Simulation summary

* ZnNa<sub>4</sub>P<sub>2</sub> in R-3m: r²SCAN calculated band gap 1.39 eV
* Cu2ZnGeSTe3 in Amm2, at 6 GPa: HSE06 calculated band gap 0.00 eV
* cadmium metavanadate in Amm2, on the lattice of ZnV2O6: B3PW91 calculated band gap 3.65 eV
* Pt3ZrTeSe7 in P3m1, at 1 GPa: HSEsol calculated band gap 0.00 eV
* scandium dioxide in C2/m: HSE06 calculated band gap 5.23 eV
* delafossite AgInO2 in R-3m, -2% biaxial strain in the (11-20) plane: LDA calculated band gap 0.32 eV [expt.: unstrained AgInO2 (3-layer polytype, R-3m): band gap = 2.1 eV (powder, diffuse reflectance)]
* ScLiK<sub>2</sub>Br<sub>6</sub> in I4/m, +1.5% biaxial strain in the (001) plane: r2SCAN0 calculated band gap 5.56 eV
* AuNaSe<sub>2</sub> in C2/m: HSE06 calculated band gap 0.00 eV